Calculated properties

[DFT (PBEsol)] SrRh2SiAs in I4mm, tetragonal: C33 = 108.0 GPa, C44 = 71.39 GPa, intraband plasma frequency ωp (isotropic average) = 3.519 eV, ωp (basal plane) = 3.302 eV, bare c-axis plasma frequency ωp,c = 3.917 eV, direction-averaged ρλ = 17.06 10⁻¹⁶ Ω m²
[rVV10] MgBiSbF12 in P1, triclinic, under biaxial strain of +1.5% in the (001) plane: min. optical phonon freq. at Γ (imag. as negative) = 68.58 1/cm
[GW (G₀W₀@r2SCAN)] IO2F in Cc, monoclinic, under biaxial strain of +2% in the (010) plane: computed direct gap Eg,dir = 4.024 eV
[DFT-LDA] nickel cobalt silicide NiCo3Si4 in R3, rhombohedral: average DOS within approximately ±0.2 eV of the Fermi level = 0.390 states/eV per atom
[HSE06 hybrid DFT] half-Heusler TiPtGe in F-43m, cubic, under biaxial strain of -1.5% in the (110) plane: computed energy gap = 1.57 eV
[r2SCAN meta-GGA] nickel indium germanide Ni2In2Ge in P-3m1, trigonal: out-of-plane (c-axis) ρλ product = 34.26 10⁻¹⁶ Ω m²
[PET-OMAD-S (machine-learned potential)] Te in R-3, rhombohedral: atomic volume = 32.9 Å3/atom; vs measured: Te (P3121): volume = 34.00 Å³/atom (diffraction)
[DFT (PBEsol)] Ta3Nb3Pt2 in R32: atomic volume = 16.9 Å3/atom
[HISS] strontium calcium arsenide Sr7CaAs4 in R3m, rhombohedral: average DOS within approximately ±0.4 eV of the Fermi level = 0.419 states/eV per atom
[r2SCAN meta-GGA] AgGaSeTe in Cc, monoclinic: min. optical phonon freq. at Γ (imag. as negative) = 28.67 1/cm
[DD-r2SCANH] potassium thallium iodide KTlI2 in R3m, rhombohedral: computed energy gap = 4.64 eV
[DFT (PBEsol)] Ti4CdC2P in P-6m2, hexagonal: electron-phonon resistivity at 300 K = 29.0 micro-ohm cm
[HSE06 hybrid DFT] silver oxide Ag2O3 in Fdd2, orthorhombic: computed direct gap Eg,dir = 2.126 eV
[DFT (PBEsol)] InGeGaTe3 in P3m1, trigonal: computed energy gap = 0.00 eV
[HSE06 hybrid DFT] La2Pd2PBiO2 in P4mm, tetragonal, external pressure of 5 GPa: average DOS within approximately ±0.2 eV of the Fermi level = 0.328 states/eV per atom
[DFT (PBEsol)] nickel magnesium antimonide Ni4MgSb in C2/m, monoclinic: atomic volume = 12.8 Å3/atom